Calculated properties

HSE06 hybrid DFT predicts that PtBe8Sn3Si4As16 (I-4) has a computed energy band gap of 0.0 eV.

r2SCAN meta-GGA predicts that the FeCoSi(013) surface (Pnma) has a work function of 4.8 eV.

the study of a defect in HSE06 (with r2SCAN+rVV10's lattice and size correction) predicts that an Al-on-Ge substitution in orthorhombic germanium monosulfide has a depth of the defect donor level from the conduction band edge (HSE06 hybrid functional) of 0.89 eV, a HSE06 defect acceptor level above the VBM of 0.94 eV and a deepest defect level from the nearest band edge (HSE06) of 0.80 eV.

r2SCAN meta-GGA gives ScGa2 (Cmmm) a cell volume per atom of 18 Å³/atom. Experiment gives ScGa2 (Imma) a volume of 18.06 Å³/atom (diffraction).